First-principles data

At the rev-vdW-DF2 level, W4Se2STe5 in Cm shows an E_form of -0.27 eV atom⁻¹.
According to r2SCAN, Ru3OsTe4Se4 in C2/m has an E_form of -0.32 eV atom⁻¹.
According to HSE06, BaPt2In in P63/mmc (remark: doubtful: it includes the strain energy of another functional's geometry) has an E_form of -0.80 eV atom⁻¹.
At the SOGGA level, Ru16SiGe in C2/m (remark: doubtful: it includes the strain energy of another functional's geometry) shows an E_form of 0.02 eV atom⁻¹.
At the r2SCAN level, Mg2Pd5Ag3Au2 in Cm shows an E_form of -0.34 eV atom⁻¹.
According to PBEsol, Ti2AgAl3 in P3m1 has an E_form of -0.11 eV atom⁻¹.
At the PET-OMat-S (machine-learned potential) level, Sc6S5 in C2/m shows an E_form of -1.71 eV atom⁻¹.
At the HSE06 level, hexagonal InGaO3 in P6_3/mmc shows an E_form of -1.80 eV atom⁻¹.
At the PBEsol level, rhombohedral LaFeO3 in R-3c (remark: doubtful) shows an E_form of -2.51 eV atom⁻¹. Measurements on LaFeO3 (Pnma) find a formation enthalpy of -1374 kJ/mol (298 K).
At the PET-MAD-S 1.6 (machine-learned potential) level, SnPt2STe5 in Cm (remark: doubtful: it includes the strain energy of another functional's geometry) shows an E_form of -0.32 eV atom⁻¹.
At the HSE06 level, Cs2SrSn2S4 in C2/m shows an E_form of -1.16 eV atom⁻¹.
According to OFR2, V2WSi6 in C222 (remark: doubtful: it includes the strain energy of another functional's geometry) has an E_form of -0.39 eV atom⁻¹.
According to PBEsol, Co5BSi2 in I4/mcm has an E_form of -0.46 eV atom⁻¹.
According to HSE06, MgScZr2 in Pmm2 (remark: doubtful: it includes the strain energy of another functional's geometry) has an E_form of 0.04 eV atom⁻¹.
According to PBEsol, Ti6Zn7 in R-3m has an E_form of -0.21 eV atom⁻¹.
According to LDA, Pt3Sb2 in Ibam (remark: doubtful: it includes the strain energy of another functional's geometry) has an E_form of -0.22 eV atom⁻¹.
According to BEEF-vdW, HfZrSn2S8 in P2/m has an E_form of -0.98 eV atom⁻¹.
At the PBEsol level, Al4Se3STe2 in Cm shows an E_form of -0.73 eV atom⁻¹.
According to LDA, ScHfN2 in P4/mmm (remark: doubtful: it includes the strain energy of another functional's geometry) has an E_form of -2.58 eV atom⁻¹.
At the PET-OMAD-S (machine-learned potential) level, Ge7C in P-43m shows an E_form of 0.26 eV atom⁻¹.
At the LDA level, Pd4Cu5 in Immm (remark: doubtful: it includes the strain energy of another functional's geometry) shows an E_form of -0.06 eV atom⁻¹.
At the r2SCAN level, TbTiSi in P4/nmm (remark: doubtful: it includes the strain energy of another functional's geometry) shows an E_form of -0.75 eV atom⁻¹.
At the BEEF-vdW level, CoPd2Ge5Sb3 in P1 (remark: doubtful: it includes the strain energy of another functional's geometry) shows an E_form of 0.01 eV atom⁻¹.
At the rev-vdW-DF2 level, Y3Au2Ag3 in P-62m (remark: doubtful: it includes the strain energy of another functional's geometry) shows an E_form of -0.58 eV atom⁻¹.